Simulation summary

GGA-PBEsol run on Li3Pb in Fm-3m, cubic finished: mean atomic volume = 18 Å^3/atom [observed: volume = 18.69 Å³/atom (diffraction)]
PET-OMat-S (machine-learned potential) run on Hf2WMoO8 in Cmmm, orthorhombic finished: G_Hill = 88.28 GPa, Young's modulus E in the Hill approximation = 232.0 GPa, νH = 0.314, longitudinal acoustic velocity (polycrystalline average) = 6.223 km/s, transverse elastic wave velocity in the polycrystal = 3.240 km/s, elastic Debye temperature θD = 464.1 K
GGA-PBE run on LaIn3 in Pm-3m, cubic finished: DOS within ~0.2 eV of EF = 0.528 states/eV per atom, G_Hill = 28.00 GPa, Young's modulus E in the Hill approximation = 70.79 GPa, elastic stiffness c11 = 82.98 GPa, elastic stiffness c12 = 33.45 GPa, elastic stiffness c44 = 30.40 GPa
PBE+D3(BJ) run on LiScS2 in P3m1, +1.5% biaxial strain in the (0001) plane, other dimensions held finished: calculated smallest valence-to-conduction band gap at the same k-point = 1.633 eV